First-principles data

GeSbSe2I (#12) was studied in optB86b-vdW, where its magnetic moment equals 0.00 μB per atom.
RbNa3O2 (#129) was studied in HSE, where its calculated least direct gap equals 3.14 eV.
beta-Li3PO4 (Pmn21) was studied in r²SCAN, where its volume equals 9.6 Å³ per atom. Measurements on it find a volume of 9.72 Å³/atom (diffraction).
KLi(OCN)2 (#12) was studied in HSE, where its calculated least direct gap equals 5.93 eV.
Within HSE, SrLuCuTe3 (Cmcm) is found to have a formation energy of -1.38 eV per atom.
Hf12Zr3N2 (#2) was studied in r²SCAN, where its density equals 11.75 g/cm³, its energy above competing phases equals 28 meV/atom, its cohesive energy equals 6.54 eV/atom and its states at Fermi level equals 0.75 per eV per atom.
Within GGA-PBE, BaCaSn (#189) is found to have a volume of 38.5 Å³ per atom.
Within r²SCAN+rVV10, V2(PO4)N (#43) is found to have a magnetic moment of 0.00 μB per atom.
AgCd2InSe4 (#82) was studied in GGA-PBEsol, where its formation energy equals -0.47 eV per atom.
Within r²SCAN, mercury telluride (HgTe) (#2) is found to have a density of 8.17 g/cm³, an energy above competing phases of 57 meV/atom and a cohesive energy of 1.51 eV/atom. In the lab, HgTe (F-43m) shows a cohesive energy of 1.64 eV per atom. In the lab, HgTe (zincblende, F-43m) shows a density of 8.08 g/cm³.
vanadium monoxide (VO) (#166) was studied in r²SCAN+U, where its volume equals 10.1 Å³ per atom. When VO (Fm-3m) is measured, the volume is 8.57 Å³/atom (diffraction).
Within r²SCAN, GaCr3S6 (#146) is found to have a density of 4.00 g/cm³, an energy above competing phases of 64 meV/atom and a cohesive energy of 4.03 eV/atom.
Ag4MoO4 (#216) was studied in r²SCAN, where its magnetic moment equals 0.00 μB per atom.
Within diffusion Monte Carlo on cohesion (with LDA's fixed nodes), α-beryllium iodide (#72) is found to have a cohesive energy by diffusion Monte Carlo of 2.74 eV per atom. As measured, BeI2 (phase not stated) has a cohesive energy of 2.52 eV per atom (heats of formation).
Within rev-vdW-DF2, Nb2CBr2 (#164) is found to have a volume of 18.6 Å³ per atom.
Within GGA-PBE, inverse Heusler Fe2NiAl is found to have a formation energy of -0.28 eV per atom.
Within GGA-PBE, CeNi2Al5 (#71) is found to have a bulk modulus of 97 GPa.
ThMn2Al2 (#139) was studied in r²SCAN, where its formation energy equals -0.30 eV per atom.
Sr3La2I6Br6 (#175) was studied in r²SCAN+rVV10, where its density equals 2.86 g/cm³ and its cohesive energy equals 3.87 eV/atom.
Within r²SCAN, lithium thioindate (LiInS2) (#8) is found to have a mass that the first step takes up as O2 of 13.8 %.
NaCl-type cesium chloride was studied in r²SCAN, where its magnetic moment equals 0.00 μB per atom.
Within DD-r²SCANH with spin-orbit coupling, lithium molybdate (Li2MoO4) (#122) is found to have an excess of the least direct gap over the band gap by DD-r2SCANH of 0.01 eV.
Within the Bethe-Salpeter equation (on r²SCAN's bands), cesium tetraiodoaluminate (CsAlI4) (#14) is found to have a binding energy of the lowest singlet exciton by the Bethe-Salpeter equation of 1.380 eV, a height of the first bright exciton above the lowest singlet of 400 meV, a separation of the lowest singlet from the first that isn't dark of 48 meV and a height of the lowest singlet exciton above the lowest triplet of 261.2 meV.
MgTaRu2 (#225) was studied in GGA-PBE, where its formation energy equals -0.33 eV per atom.